formula, space group, case, experiment, method, remark, result
TiWO3, #12, -, -, r2SCAN, -, lattice constant a 11.41 Å; lattice constant b 2.805 Å; lattice constant c 7.050 Å; density 8.782 g/cm³; mean distance to the nearest neighbour 1.992 Å; β of the conventional cell 110.3 °
Mo2VReTe8, Imm2, -, -, r²SCAN+rVV10, -, lattice constant a 3.529 Å; lattice constant b 28.22 Å; lattice constant c 6.127 Å
Pd6Ag5Bi, #65, -, -, r2SCAN, -, lattice constant a 4.266 Å; lattice constant b 12.71 Å; lattice constant c 7.364 Å; density 11.54 g/cm³; mean distance to the nearest neighbour 2.775 Å; shortest distance between two atoms 2.751 Å
rock-salt titanium nitride, #225, "Si-for-Ti substitution, substitution level 1/27", -, r2SCAN, -, lattice constant a 4.224 Å; mean distance from the doped site to its 6 nearest neighbours 1.948 Å; change in volume per atom -0.635 %
UFe8Al4, #139, "Co-for-Fe substitution (site 2 of 2), doped with 6.25% cobalt", -, PBEsol, doubtful, lattice constant a 8.382 Å; lattice constant c 4.688 Å; mean distance from the doped site to its 10 nearest neighbours 2.537 Å
Au12InSb3, #42, -, -, PBEsol, "doubtful: the k-mesh, or the interpolation on it, may be too coarse", lattice constant a 9.829 Å; lattice constant b 11.80 Å; lattice constant c 10.26 Å
ZrNiCuAl, #164, -, -, r2SCAN, -, lattice constant a 4.140 Å; lattice constant c 8.021 Å
K2AgSb, #63, -, -, r2SCAN, -, lattice constant a 10.49 Å; lattice constant b 8.333 Å; lattice constant c 6.270 Å
MgZn5Te6, P3m1, "Al substituting for Zn (site 2 of 5), 1 in 15", -, r2SCAN, -, lattice constant a 4.381 Å; lattice constant c 21.46 Å; mean distance from the doped site to its 4 nearest neighbours 2.705 Å; change in volume per atom 1.122 %
Ir8In, #139, "Ni-for-Ir substitution (next to 2 In and 10 Ir), substitution level 1/24", -, r2SCAN, -, lattice constant a 8.255 Å; lattice constant c 3.885 Å; mean distance from the doped site to its 12 nearest neighbours 2.747 Å; change in volume per atom -0.690 %
Ni3Al2, #43, "Co-for-Ni substitution (site 1 of 2), substitution level 1/18", -, r2SCAN, -, lattice constant a 8.425 Å; lattice constant b 11.91 Å; lattice constant c 4.598 Å; mean distance from the doped site to its 12 nearest neighbours 2.548 Å; change in volume per atom -0.071 %
HgZn2Te3, #5, "Ga-for-Hg substitution, substitution level 1/4", -, r2SCAN, -, lattice constant a 7.729 Å; lattice constant b 4.281 Å; lattice constant c 10.10 Å; mean distance from the doped site to its 2 nearest neighbours 2.772 Å; change in volume per atom -1.040 %
BaCa2Mg2In2, #166, "Pb-for-In substitution, substitution level 1/8", -, r2SCAN, -, lattice constant a 5.134 Å; lattice constant c 30.35 Å; mean distance from the doped site to its 3 nearest neighbours 3.018 Å; change in volume per atom -0.501 %
CrP, P-6m2, "S substituting for P, 25% S", -, r2SCAN, -, lattice constant a 3.089 Å; lattice constant c 2.952 Å; mean distance from the doped site to its 6 nearest neighbours 2.312 Å; change in volume per atom 0.553 %
double perovskite Ca2AlTaO6, -, "N-for-O substitution (site 1 of 3), substitution level 1/24", -, HSE06, -, lattice constant a 5.371 Å; lattice constant b 5.433 Å; lattice constant c 9.312 Å; mean distance from the doped site to its 2 nearest neighbours 1.988 Å; change in volume per atom 0.640 %
Ba3Ir4Ge4, #121, -, -, r2SCAN, -, lattice constant a 7.865 Å; lattice constant c 7.865 Å
HfPd6Zn5, #65, -, -, r2SCAN, -, lattice constant a 4.079 Å; lattice constant b 12.14 Å; lattice constant c 7.077 Å; density 10.84 g/cm³; mean distance to the nearest neighbour 2.653 Å; shortest distance between two atoms 2.632 Å
Ba3MoO6, #12, "P-for-O substitution (4-fold site), substitution level 1/18", -, r2SCAN, -, lattice constant a 11.15 Å; lattice constant b 6.330 Å; lattice constant c 6.427 Å; mean distance from the doped site to its nearest neighbour 2.609 Å; change in volume per atom 4.512 %
Ba2ScSnO6, Fm-3m, -, -, r2SCAN, -, lattice constant a 8.317 Å
CaMgP, #139, "Pb-for-Mg substitution, substitution level 1/10", -, r2SCAN, -, lattice constant a 4.162 Å; lattice constant c 14.99 Å; mean distance from the doped site to its 8 nearest neighbours 3.001 Å; change in volume per atom 1.952 %
TaCoNiAl, #216, -, -, PBEsol, -, lattice constant a 5.898 Å
ordered Nb2W2.5Mo0.5, #123, "Ta-for-Nb substitution (site 1 of 2), doped with 6.25% tantalum", -, r2SCAN, -, lattice constant a 3.211 Å; lattice constant c 16.10 Å; mean distance from the doped site to its 8 nearest neighbours 2.794 Å; change in volume per atom 0.079 %
Sc6Al2CN, #139, "Ge-for-Al substitution, substitution level 1/6", -, r2SCAN, -, lattice constant a 6.280 Å; lattice constant c 8.881 Å; mean distance from the doped site to its 12 nearest neighbours 3.136 Å; change in volume per atom -0.752 %
Np2Pt2In, #127, "Hf-for-Np substitution, substitution level 1/12", -, PBEsol, not the ground state, lattice constant a 7.627 Å; lattice constant c 3.618 Å; mean distance from the doped site to its 6 nearest neighbours 2.815 Å; change in volume per atom -1.028 %
GaGeSe, R-3m, -, -, r²SCAN+D3(BJ), -, lattice constant a 3.864 Å; lattice constant c 33.49 Å
Y3GaO, #63, -, -, r2SCAN, -, lattice constant a 3.673 Å; lattice constant b 12.28 Å; lattice constant c 9.379 Å; density 5.534 g/cm³; mean distance to the nearest neighbour 2.554 Å; mean distance from Y to its 2 nearest neighbours 2.452 Å
Co2Si (dicobalt silicide), #62, "Sn-for-Co substitution (site 1 of 2), substitution level 1/16", -, PBEsol, -, lattice constant a 4.876 Å; lattice constant b 3.724 Å; lattice constant c 7.084 Å; mean distance from the doped site to its 13 nearest neighbours 2.607 Å; change in volume per atom 4.542 %
ordered Sn0.3Ge0.6Si0.1, #8, "Sb-for-Sn substitution (site 1 of 3), substitution level 1/9", -, r2SCAN, -, lattice constant a 13.88 Å; lattice constant b 4.211 Å; lattice constant c 10.29 Å; mean distance from the doped site to its 4 nearest neighbours 2.659 Å; change in volume per atom 0.923 %
NiCuSb2, #164, -, "a = 4.051, c = 5.138 Å (diffraction)", r2SCAN, -, lattice constant a 4.063 Å; lattice constant c 5.109 Å; density 8.315 g/cm³; mean distance to the nearest neighbour 2.584 Å; shortest distance between two atoms 2.554 Å
In6N3PAs2, #8, -, -, r2SCAN, -, lattice constant a 14.42 Å; lattice constant b 3.883 Å; lattice constant c 9.328 Å
Ge2Sn2SeTe3, #99, -, -, r2SCAN, -, lattice constant a 4.319 Å; lattice constant c 12.37 Å; density 6.078 g/cm³; mean distance to the nearest neighbour 2.814 Å; mean distance from Se to its 6 nearest neighbours 3.071 Å
SrMgCu2, #194, -, -, r2SCAN, -, lattice constant a 4.466 Å; lattice constant c 10.63 Å